DFT results

Task: estimate the PET-OMAD-S (machine-learned potential) result for cubic PbF₂ (No. 225) (-2.4% biaxial strain parallel to (001)).
Answer: strain-induced change in total energy 5.850 meV per atom and average in-plane stress (tensile positive) -2.392 GPa

Task: estimate the r2SCAN result for brizziite (NaSbO₃) (+0.5% biaxial strain parallel to (0001)) (remark: doubtful).
Answer: harmonic mean of the directional hole effective masses 4.376 m₀

Task: estimate the PBE+D3(BJ) result for hexagonal NbSn₃Se₈ (No. 187) (at the lattice parameters of NbMo₃Se₈).
Answer: mean nearest-neighbor separation 2.734 Å and mean Sn-site bond distance (CN = 6) 2.802 Å

Task: estimate the PBE result for orthorhombic Sr₃Ru₂SnO₉ (No. 65) (-1.5% biaxial strain parallel to (001)).
Answer: net spin moment 0.28 Bohr magnetons per atom

Q: What does PBE+D3(BJ) give for monoclinic AuGaCl₄ (No. 12) (at the lattice parameters of AuAlCl₄)?
A: The mean nearest-neighbor separation is 2.439 Å and the mean Ga-site bond distance (CN = 6) is 2.398 Å.

Task: estimate the PBEsol result for trigonal ScGaAl₂N₄ (No. 156).
Answer: V/N 11.6 Å^3/atom

Task: estimate the PBE result for orthorhombic Co₂Ni₃Si₁₀ (No. 71).
Answer: V/N 13.0 Å^3/atom

Q: What does HSE06 give for a sheet of Hf2SnS3Se3 (remark: doubtful)?
A: The electron affinity is 5.30 eV.

Task: estimate the PET-MAD-S 1.6 (machine-learned potential) result for tetragonal Rb₂Sn₂H₅Br (No. 123).
Answer: lowest optical phonon frequency at Γ (imaginary shown as negative) -1203 cm^-1

Q: What does PBE give for monoclinic Mn₂PBr (No. 8) (uniaxial [100] strain of -2%)?
A: The unit cell dimension a is 6.657 Å, the b-axis length is 3.653 Å, the c lattice constant is 6.504 Å, the volumetric mass density is 4.649 g/cm³, the mean nearest-neighbor separation is 2.387 Å and the shortest P–X distance (X in the first shell) is 2.313 Å.

In experiments on unstrained SiC (51-layer polytype, R3m), the volume is 10.34 Å³/atom (diffraction).
Task: estimate the PET-OMat-S (machine-learned potential) result for 51R-SiC (R3m) (+1.5% biaxial strain in the (0001) plane).
Answer: V/N 10.8 Å^3/atom

Task: estimate the RPBE result for monoclinic YSc₂InN₄ (No. 10).
Answer: calculated minimum direct energy gap 0.830 eV